According to DFT-PBE, Pb2BiVO6 (P4/mmm) (remark: not the ground state) has a density of states within about 0.2 eV of the Fermi energy of 0.189 states/eV per atom, a near-EF spin polarization of 66.34 % and a highest spin magnetic moment among all atomic sites of 0.842 μ_B.

According to PBE+D3(BJ), TaSe2 (R3m) (same cell size and shape as TaS2) has a density of states within about 0.2 eV of the Fermi energy of 0.732 states/eV per atom, a ⟨vF⟩ of 2.995 10⁵ m/s, an orientationally averaged unscreened plasma frequency of 3.190 eV, an ωp (basal plane) of 3.778 eV, a Drude plasma energy ħω_p along the c axis of 1.409 eV and a direction-averaged ρλ of 15.04 10⁻¹⁶ Ω m². In experiments on TaSe2 (P63/mmc), the plasma energy is 0.746 eV (along c, from the spectral weight below 2,000 cm⁻¹, by infrared reflectivity, on a single crystal). In experiments on unstrained TaSe2 (P63/mmc), the plasma energy is 0.746 eV (single crystal, along c, polarised reflectivity).

At the DFT-PBE level, a 2D form of Mn2SeTe (remark: not the ground state) shows a density of states within about 0.2 eV of the Fermi energy of 0.937 states/eV per atom, a near-EF spin polarization of 33.24 % and a highest spin magnetic moment among all atomic sites of 2.360 μ_B.

At the revTPSS level, TiTaCSi (R3m) shows a density of states within about 0.2 eV of the Fermi energy of 0.564 states/eV per atom and a ⟨vF⟩ of 4.500 10⁵ m/s.

According to DFT-PBE, CsCl-type TiCu (initial structure: P4/mmm) has a density of states within about 0.2 eV of the Fermi energy of 1.923 states/eV per atom, a ⟨vF⟩ of 1.927 10⁵ m/s and an E − E(P-6m2) of -139.4 meV atom⁻¹.

According to DFT-PBE, L12 ZrAl3 (Pm-3m) has a density of states within about 0.2 eV of the Fermi energy of 0.451 states/eV per atom, a ⟨vF⟩ of 7.375 10⁵ m/s, an orientationally averaged unscreened plasma frequency of 6.677 eV and a direction-averaged ρλ of 9.534 10⁻¹⁶ Ω m².

According to DFT (LDA), Fe3Co2Ni (P4/mmm) has a density of states within about 0.2 eV of the Fermi energy of 0.960 states/eV per atom, a near-EF spin polarization of -70.21 % and a highest spin magnetic moment among all atomic sites of 2.695 μ_B.

At the DFT (LDA) level, Mn3RhN (Pm-3m) shows a density of states within about 0.2 eV of the Fermi energy of 1.230 states/eV per atom.

According to DFT-PBE, V6OsGe (Pm-3) (+3% [110] uniaxial strain, lateral dimensions fixed) has a density of states within about 0.2 eV of the Fermi energy of 0.901 states/eV per atom, a ΔE vs. the undeformed cell of 11.58 meV atom⁻¹ and a uniaxial stress (+ tensile, − compressive) of 9.010 GPa.

According to DFT-PBEsol, Pt3Ag (Cmmm) (-1.5% [001] uniaxial strain, lateral dimensions fixed) has a density of states within about 0.2 eV of the Fermi energy of 0.857 states/eV per atom, a ΔE vs. the undeformed cell of 4.725 meV atom⁻¹ and a uniaxial stress (+ tensile, − compressive) of -6.720 GPa.

According to DFT-PBEsol, C15 RbBi2 (same cell size and shape as CsBi2) (remark: doubtful: the k-mesh, or the interpolation on it, may be too coarse) has a density of states within about 0.2 eV of the Fermi energy of 0.656 states/eV per atom.

At the BLYP level, Sn2PbSi (P-4m2) (remark: doubtful) shows a density of states within about 0.2 eV of the Fermi energy of 0.186 states/eV per atom.

According to PBE+D3(BJ), WReSe2Te2 (P3m1) has a density of states within about 0.2 eV of the Fermi energy of 0.521 states/eV per atom.

At the DFT-PBE level, Nb2Mo3Co3 (Amm2) shows a density of states within about 0.2 eV of the Fermi energy of 1.270 states/eV per atom.

According to DFT-PBE, BaCa2PbS (P4/mmm) (remark: doubtful) has a density of states within about 0.2 eV of the Fermi energy of 0.185 states/eV per atom.

At the DFT-PBEsol level, Si2CGe (P3m1) ((11-20) in-plane biaxial strain of +1.6%) shows a density of states within about 0.2 eV of the Fermi energy of 0.198 states/eV per atom.

According to DFT-PBEsol, MnFeAl2Sn2 (P-4m2) ((001) in-plane biaxial strain of -2.4%) has a density of states within about 0.2 eV of the Fermi energy of 0.659 states/eV per atom, a near-EF spin polarization of -45.48 %, a highest spin magnetic moment among all atomic sites of 1.990 μ_B, a ΔE vs. the undeformed cell of 14.32 meV atom⁻¹ and a half-trace of the in-plane stress tensor (compression negative) of -6.086 GPa.

According to DFT-PBE, WCu (P4/mmm) (-3% biaxial strain in the (001) plane, other dimensions held) has a density of states within about 0.2 eV of the Fermi energy of 0.691 states/eV per atom, a ⟨vF⟩ of 5.538 10⁵ m/s and a ΔE vs. the undeformed cell of 49.58 meV atom⁻¹.

According to DFT (LDA), Ti2S3Se (P3m1) has a density of states within about 0.2 eV of the Fermi energy of 0.242 states/eV per atom.

According to DFT (LDA), Ti2CrN3 (P-3m1) ([1-100], [0001] shear strain component = +6.75%) has a density of states within about 0.2 eV of the Fermi energy of 0.576 states/eV per atom, a near-EF spin polarization of 25.54 % and a highest spin magnetic moment among all atomic sites of 1.987 μ_B.

According to rSCAN, Sn2GeSi (Pmm2) (+1.5% biaxial strain in the (100) plane) has a density of states within about 0.2 eV of the Fermi energy of 0.047 states/eV per atom.

At the PW91 level, TaNbCN (P3m1) ((0001) in-plane biaxial strain of -2.4%) shows a density of states within about 0.2 eV of the Fermi energy of 0.549 states/eV per atom.

At the DFT-r2SCAN level, Ti2ZrMoC4 (C2/m) ((001) in-plane biaxial strain of +0.75%) shows a density of states within about 0.2 eV of the Fermi energy of 0.332 states/eV per atom, a ΔE vs. the undeformed cell of 2.163 meV atom⁻¹ and a half-trace of the in-plane stress tensor (compression negative) of 4.363 GPa.

At the DFT-PBE level, a 2D form of VSnS4 (in-plane uniaxial ε = -2%, ⊥ shortest lattice translation) shows a density of states within about 0.2 eV of the Fermi energy of 0.404 states/eV per atom, a near-EF spin polarization of 67.52 % and a highest spin magnetic moment among all atomic sites of 0.774 μ_B.

According to PBE+D3(BJ), ZrReS3Te (P3m1) has a density of states within about 0.2 eV of the Fermi energy of 0.873 states/eV per atom.

At the GFN1-xTB (tight binding) level, SnSi3C2Ge2 (Pm) (at p = 20 GPa) shows a density of states within about 0.2 eV of the Fermi energy of 0.209 states/eV per atom.

According to DFT (LDA), Ru4N3 (I4/mmm) (same cell size and shape as Nb4N3) has a density of states within about 0.2 eV of the Fermi energy of 1.417 states/eV per atom and a highest spin magnetic moment among all atomic sites of 0.000 μ_B.

At the DFT (LDA) level, K2TaBiS6 (P4/mmm) shows a density of states within about 0.2 eV of the Fermi energy of 0.495 states/eV per atom.

At the DFT-PBE level, Rh (Fm-3m) shows a density of states within about 0.2 eV of the Fermi energy of 1.367 states/eV per atom, a ⟨vF⟩ of 5.850 10⁵ m/s, a Voigt–Reuss–Hill shear modulus of 154.3 GPa, a Young's modulus E in the Hill approximation of 385.9 GPa, a single-crystal elastic constant C11 of 413.5 GPa and a single-crystal elastic constant C12 of 179.9 GPa. In the lab, Rh (Fm-3m) shows a shear modulus of 153 GPa, a Young's modulus of 380 GPa (fcc, sample of hardness 135 HB), a C11 of 413 GPa (single crystal) and a C12 of 194 GPa (single crystal).

At the SCAN level, Sr2MoReO6 (Fm-3m) shows a density of states within about 0.2 eV of the Fermi energy of 0.325 states/eV per atom.

At the DFT (LDA) level, B19 TiPt (Pmma) (same cell size and shape as MoPt) shows a density of states within about 0.2 eV of the Fermi energy of 1.010 states/eV per atom and a ⟨vF⟩ of 3.309 10⁵ m/s.

At the DFT-PBE level, W2AlN (P6_3/mmc) shows a density of states within about 0.2 eV of the Fermi energy of 0.511 states/eV per atom.